Simulation summary

| Formula | Space group | System | Functional | Remark | Highest phonon wavenumber at q = 0 (without LO–TO splitting) [cm⁻¹] | experimental value |
|---|---|---|---|---|---|---|
| wurtzite InSb | - | - | PET-OMat-S (machine-learned potential) | without LO-TO splitting | 163 | InSb (zincblende, F-43m): highest zone-centre phonon = 179.6 cm⁻¹ (300 K, polarized micro-Raman) |
| titanium platinum selenide TiPtSe₄ | P-3m1, #164 | - | optB88-vdW | without LO-TO splitting | 281 | - |
| intermetallic ZnLi₃ | Pm-3m, #221 | using the ZnAg₃ cell parameters | DFT-HSE06 | without LO-TO splitting | 395 | - |
| intermetallic Ni₃Ag | Pm-3m, #221 | - | SevenNet-0 (machine-learned potential) | without LO-TO splitting | 204 | - |
| intermetallic AgPdGa | P-6m2, #187 | using the MgPdGa cell parameters | PET-OMat-S (machine-learned potential) | without LO-TO splitting | 191 | - |
| intermetallic Pt₂CuAl | I4/mmm, #139 | - | DFT-HSE06 | without LO-TO splitting | 275 | - |
| rhodium bromide RhBr₃ | C2/m, #12 | external pressure of 4 GPa | PET-MAD-S 1.6+D3(BJ) (machine-learned potential) | without LO-TO splitting | 262 | - |
| LiNbO3-type LiTaO₃ | - | under uniaxial strain of -1.5% in the [0001] direction | DFT-r2SCAN | without LO-TO splitting | 923 | - |
| Be₃CdSeTe₃ | R3m, #160 | - | SevenNet-l3i5 (machine-learned potential) | without LO-TO splitting | 473 | - |
| intermetallic NiPtPd₈Bi₂ | C2/m, #12 | - | DFT-r2SCAN | without LO-TO splitting | 194 | - |
| intermetallic Sc₂RuCo | Fm-3m, #225 | - | DFT-PBEsol | without LO-TO splitting | 272 | - |
| yttrium osmium silver carbide Y₂OsAgC | P4/mmm, #123 | - | DFT-PBEsol | without LO-TO splitting | 813 | - |
| Ca2CdWO6 | R3 | - | DFT-PBEsol | without LO-TO splitting | 788 | - |
| Heusler Co₂MnGa | Fm-3m, #225 | - | HISS | doubtful; without LO-TO splitting | 252 | Co2MnGa (Fm-3m): highest zone-centre phonon = 260 cm⁻¹ (film, room-temperature infrared reflectance and transmittance) |
| ordered Mg₀.₂Cd₀.₆Hg₀.₂Se | R3m, #160 | - | DFT-PBEsol | without LO-TO splitting | 292 | - |
| intermetallic CaMgSn | P4/nmm, #129 | - | DFT-PBEsol | without LO-TO splitting | 257 | - |